Calculated properties

We ran HSE06 hybrid DFT on orthorhombic ordered GaSe$_{0.5}$S$_{0.5}$ (Pmn2$_1$) and found that its calculated lowest direct band-gap energy E$_{dir}$ is 2.573 eV.

We ran HSE06 hybrid DFT on orthorhombic ordered In$_{0.75}$Ga$_{0.25}$P$_{0.75}$As$_{0.25}$ (Pmm2) and found that its calculated lowest direct band-gap energy E$_{dir}$ is 1.170 eV.

When CaSiTeO6 (P-6c2) is calculated with revM06, the calculated lowest direct band-gap energy E$_{dir}$ is 7.736 eV.

When orthorhombic lanthanum tantalate (Cmc2$_1$) is calculated with CAM-B3LYP, the calculated lowest direct band-gap energy E$_{dir}$ is 8.139 eV.

When trigonal TiSiC$_2$ (P3m1) (at 3 GPa) is calculated with DD-r2SCANH, the calculated lowest direct band-gap energy E$_{dir}$ is 1.546 eV.

When orthorhombic CdBe$_2$S$_2$Se (C222) is calculated with DD-PBE0, the calculated lowest direct band-gap energy E$_{dir}$ is 2.652 eV.

When monoclinic ordered Rb$_{0.5}$K$_{1.5}$ZnAsH (Pm) (-3.6% uniaxial strain along [001]) is calculated with evGW@r2SCAN, the calculated lowest direct band-gap energy E$_{dir}$ is 3.475 eV.

We ran revTPSS on cubic ordered Ga$_{0.75}$Al$_{0.25}$N (P-43m) (+1.6% biaxial strain in the (001) plane) and found that its calculated lowest direct band-gap energy E$_{dir}$ is 2.032 eV. As measured, Ga0.75Al0.25N (alloy, P63mc) has a band gap of 3.95 eV (film, 106 nm, 300 K, spectroscopic ellipsometry).

We ran revPBE0+SOC on rhombohedral ordered Sn$_{0.5}$Ge$_{1.5}$SiN$_4$ (R3m) and found that its calculated lowest direct band-gap energy E$_{dir}$ is 4.097 eV.

We ran DFT-LDA on rhombohedral LaH$_2$Br (R-3m) (at 6 GPa) and found that its calculated lowest direct band-gap energy E$_{dir}$ is 2.598 eV.

We ran r2SCAN meta-GGA on monoclinic ordered K$_{1.5}$Na$_{0.5}$ZnSe$_2$ (Cm) and found that its calculated lowest direct band-gap energy E$_{dir}$ is 2.630 eV.

We ran GW (G₀W₀@r2SCAN) on rhombohedral NaIrS$_2$ (R3m) and found that its calculated lowest direct band-gap energy E$_{dir}$ is 1.872 eV.

When monoclinic selenium tetrafluoride (P2$_1$) is calculated with r2SCAN+D3(BJ) (remark: doubtful: it relaxed to a cell whose proportions differ from the given one's by over 8%), the calculated lowest direct band-gap energy E$_{dir}$ is 5.215 eV.

We ran rev-vdW-DF2 on tetragonal germanium disulfide (P4$_2$/nmc) and found that its calculated lowest direct band-gap energy E$_{dir}$ is 1.058 eV.

We ran HSE06 hybrid DFT on rhombohedral BiGaSeTe$_2$ (R-3m) (remark: doubtful) and found that its calculated lowest direct band-gap energy E$_{dir}$ is 0.747 eV.

We ran HSE06 hybrid DFT on monoclinic Ba$_2$HgO$_2$Br$_2$ (C2/m) (+2.4% uniaxial strain along [001], other dimensions held) and found that its calculated lowest direct band-gap energy E$_{dir}$ is 5.077 eV.